Calculated properties

| Formula | Symmetry | System | Theory | Remark | Maximum zone-center phonon frequency (no LO-TO splitting) [cm-1] | expt. |
|---|---|---|---|---|---|---|
| GaInSeTe | P-6m2, No. 187 | - | PBE+D3(BJ) | without LO-TO splitting | 277 | - |
| VTi₂AlO₈ | I-4, No. 82 | - | PET-MAD-S 1.6 (machine-learned potential) | without LO-TO splitting | 831 | - |
| MoSSe | - | sheet, +2.4% biaxial strain in its plane | Stillinger-Weber (force field) | without LO-TO splitting | 487 | - |
| β-GaSe | - | +0.8% biaxial strain parallel to (0001) | PET-MAD-S 1.6+D3(BJ) (machine-learned potential) | without LO-TO splitting | 300 | unstrained GaSe (hexagonal layered (beta), P63/mmc): highest zone-centre phonon = 306.4 cm⁻¹ (single crystal, Raman scattering) |
| AlYO₃ | R32, No. 155 | - | MACE-MPA-0+D3(BJ) (machine-learned potential) | without LO-TO splitting | 692 | - |
| NiTiSi₂ | P4/mmm, No. 123 | +3% biaxial strain parallel to (001) | PET-OMat-S (machine-learned potential) | without LO-TO splitting | 386 | - |
| Al₁₀MoNb | R-3, No. 148 | - | PET-OMat-S (machine-learned potential) | without LO-TO splitting | 376 | - |
| fcc CoH | - | - | PBE | without LO-TO splitting | 680 | - |